MgZrN2 (R-3m), +2% biaxial strain in the (0001) plane by LC-ωPBE => calculated Eg 6.97 eV
V6B3C (Amm2, orthorhombic) by r2SCAN+SOC => calculated Eg 0.00 eV
ordered AgSn0.5Ge0.5Br3 (R3, rhombohedral) by r2SCAN (remark: doubtful: this method may have relaxed the cell to another structure than the given one) => calculated Eg 2.92 eV
SnGeSi (P-3m1, trigonal), biaxial ε∥ = +4.5%, (0001) plane by WC+SOC => calculated Eg 0.00 eV
wurtzite aluminium phosphide, biaxial ε∥ = +0.8%, (0001) plane by r2SCAN => calculated Eg 2.28 eV [expt.: unstrained AlP (phase not stated): band gap 2.5 eV (at 0 or 4 K)]
LaYGaAl (Amm2, orthorhombic) by HSE06 => calculated Eg 0.00 eV
LaAsO3 (R3m, rhombohedral) by DD-RSH-CAM+SOC => calculated Eg 6.79 eV
Zr2PdSb3 (P-4m2) by vdW-DF3-opt2 => calculated Eg 0.00 eV
ordered Zn0.75Cd0.25S0.25Se0.5Te0.25 (P1, triclinic), under uniaxial strain of +1.6% in the [001] direction by HSE06 => calculated Eg 1.96 eV
monoclinic ZrO2 (P21/c) by HSE06 => calculated Eg 5.18 eV [expt.: band gap 5.5 eV]
ordered V2Te0.75Se0.25 (I4mm, tetragonal) by HSE06+D3(BJ) => calculated Eg 0.00 eV
Rb2TeO4 (I4/mmm) by HSE06 => calculated Eg 2.87 eV
Rh2Cd3In (Fmmm, orthorhombic) by HSE06 => calculated Eg 0.00 eV
gallium antimonate (GaSbO4) (P2/c, monoclinic) by SCAN => calculated Eg 2.21 eV
Cs2NaRhF6 (Fm-3m), +3% biaxial strain in the (001) plane by r2SCAN50 => calculated Eg 8.83 eV
CdMn2ZrO6 (R3) by N12-SX => calculated Eg 2.01 eV